DFT results

## NaCo2BiO4 (#129)
PBE+U results
length of lattice vector a: 7.488 Å
length of lattice vector c: 4.272 Å

## TaNbO5 (Cmcm)
r²SCAN+rVV10 results
calculated E$_g$: 1.69 eV

## rhombohedral intermetallic WNb$_2$Mo$_3$Co$_7$ (R3m)
PBEsol results
length of lattice vector a: 4.729 Å
length of lattice vector c: 25.35 Å
density ρ: 10.86 g cm⁻³
average nearest-neighbour interatomic distance: 2.466 Å
shortest bond length from Co to its first coordination sphere: 2.349 Å
longest Co–neighbour distance in the first coordination sphere: 2.837 Å

## orthorhombic molybdenum manganese oxide (MoMnO$_4$) (Cmmm)
rVV10 results
remark: doubtful: it includes the strain energy of another functional's geometry
formation energy from the elements: -2.03 eV/atom
experimental value: MoMnO4 (monoclinic, C2/m): formation enthalpy -1191.6 kJ/mol (298 K)

## CoFeNi2 (P4mm), +2% uniaxial strain along [001]
PBE results
electronic density of states near the Fermi level (within about 0.2 eV): 0.997 states/eV per atom
average v$_F$: 2.893 10⁵ m/s
spin polarisation of the electronic states near the Fermi level: -64.78 %
largest single-site spin moment (m$_{max}$): 2.619 μ_B
elastic strain energy: 2.176 meV/atom
σ (uniaxial, tension positive): 3.375 GPa

## rhombohedral cobalt nickel silicide (Co$_4$NiSi$_{10}$) (R$\bar{3}$m), +3% shear deformation between [1$\bar{1}$00] and [0001]
r2SCAN results
electronic density of states near the Fermi level (within about 0.4 eV): 0.276 states/eV per atom
elastic strain energy: 2.728 meV/atom
σ$_{shear}$: 2.301 GPa

## BC8 Si, (001) biaxial strain, ε = +1%
EDIP (force field) results
remark: without LO-TO splitting
highest phonon wavenumber at q = 0 (without LO–TO splitting): 560 cm⁻¹
experimental value: unstrained Si (Fd-3m): highest zone-centre phonon 520.9 cm⁻¹ (Raman)

## SiC2 (P-3m1), -1% biaxial strain in the (0001) plane
optB86b-vdW results
average volume per atom: 9.0 Å3/atom